EV93 gives BaAg2ZrTeS2Se [P1, no. 1] (remark: doubtful) a CBM effective mass of 0.87 m_e.
AM05 gives Ti4GaSn [P-6m2, no. 187] a density of electronic states g(E) within roughly 0.2 eV on either side of the Fermi level of 1.051 states/eV per atom.
OFR2 gives Ti3CoPt2Si3 [P3m1, no. 156] (remark: doubtful: it includes the strain energy of another functional's geometry) a ΔHf of -0.46 eV atom⁻¹.
LDA predicts that C18H10Br2N2O4 [P21/c, no. 14] has a volume per atom of 10.4 A^3/atom. When it is measured, the volume is 11.17 Å³/atom (298 K, diffraction).
r²SCAN predicts that Ba2PtCu [Amm2, no. 38] has a polycrystalline P-wave velocity of 2.621 km/s, a transverse acoustic velocity vT in polycrystalline form of 1.424 km/s and an elastic-constant Debye temperature TD of 151.0 K.
r²SCAN predicts that TaW2Mo13 [P4/mmm, no. 123] has a density ρ of 11.81 g/cm^3, an average distance from each atom to its closest neighbor of 2.730 Å, a length of lattice vector a of 6.321 Å, a lattice parameter c of 6.321 Å and an average distance from the W site to its 8 nearest neighbors of 2.733 Å.
HSE06 predicts that Cd2Mg6S5Te3 [P3m1, no. 156] (biaxially strained by -1% in the (0001) plane) has a theoretical band gap Eg of 1.31 eV.
evGW0@r2SCAN predicts that ordered W0.75Mo0.25O3 [I4mm, no. 107] has a strong optical absorption onset E_onset at 10 μm⁻¹ of 2.396 eV, a reflectivity R(λ = 589 nm) of 22.79 %, a RI at 589 nm of 2.827, a RI at 193 nm of 1.184 and an extinction coefficient at 193 nm of 1.411.